DFT results

| Compound | Symmetry | Case | Method | Calculated band gap [eV] | experiment |
|---|---|---|---|---|---|
| LiC | Immm | - | HSE06@PBE | 4.53 | - |
| rock-salt YSe | - | at 2 GPa | DFT (r2SCAN) | 0.00 | YSe (Fm-3m) at ambient pressure: band gap 0 eV (a metal, no gap) |
| Zn₄MgCaAs₄ | P2/m | +2.25% shear strain between [100] and [010] | HSE06@PBE | 0.77 | - |
| wurtzite CuCl | P6₃mc | -2% uniaxial strain along [1-100] | DFT (PBE) | 0.55 | unstrained CuCl (F-43m): band gap 3.3 eV (approximate) |
| Sn₆Cu₂Au₃Co | P3̄m1 | - | DFT (PBE) | 0.00 | - |
| CuS | P4₂/mmc | +0.5% uniaxial strain along [110] | DFT-LDA | 0.00 | - |
| ZnCdMg₂O₄ | P3m1 | P3m1 order with 40% unlike pairs | HSE06@PBE | 2.40 | - |
| rutile GeO₂ | - | -1% biaxial strain in the (100) plane | hybrid DFT (HSE06) | 3.86 | unstrained GeO2 (rutile, P42/mnm): band gap 4.68 eV (10 K, optical absorption) |
| MgBaC₂O₆ | R3̄m | +0.75% biaxial strain in the (10-10) plane | DFT (r2SCAN) | 4.67 | - |
| SnGe₂O₆ | C2 | +2.4% biaxial strain in the (001) plane | TPSS | 2.63 | - |
| SiGe₂C | P3m1 | - | DFT-LDA | 0.00 | - |
| Ga₂NiSe₄ | I4̄2m | +1% biaxial strain in the (001) plane, other dimensions held | DFT (PBE) | 0.00 | - |